Computed values

WC gives Cs₂SnCl₂I₂ in I4/mmm a hole effective mass (harmonic mean over directions) of 0.280 m₀.
r²SCAN predicts that NiSi2 in Fm-3m has an electronic density of states near the Fermi level (within about 0.2 eV) of 0.271 states/eV per atom, an average electron speed at the Fermi level of 6.639 10⁵ m/s, a ħω_p (directional average) of 5.351 eV and an orientationally averaged ρλ figure of merit of 13.86 10⁻¹⁶ Ω m². In the lab, NiSi2 (Fm-3m) shows a plasma energy of 4.6 eV (Drude fit to optical constants).
PET-OMat-S (machine-learned potential) gives Zr₃In₂Zn in P4/mmm a min. optical phonon freq. at Γ (imag. as negative) of 69.47 1/cm.
PBEsol predicts that Pb₃SeTe₂ in Immm (at the lattice parameters of Ba₃SeTe₂) has a computed Eg of 0.8 eV.
PBEsol gives Mg2SeTe in R-3m (-2.4% biaxial strain in the (0001) plane) an average volume per atom of 22 Å³ per atom.
GFN1-xTB (tight binding) gives ordered Si₀.₅Ge₀.₂₅Sn₀.₂₅ in R3m ((0001) in-plane biaxial strain of +2.4%) a strain energy per atom of 11.33 meV atom⁻¹ and a mean in-plane stress σ∥ (positive = tensile) of 2.955 GPa.
vdW-DF-cx predicts that BAl2N3 in Cc (-2% biaxial strain in the (100) plane) has a computed direct band gap of 3.263 eV.
r2SCAN0 gives ordered InAs₀.₈Sb₀.₂ in R3m (under an applied pressure of 0.5 GPa) a computed direct band gap of 0.723 eV.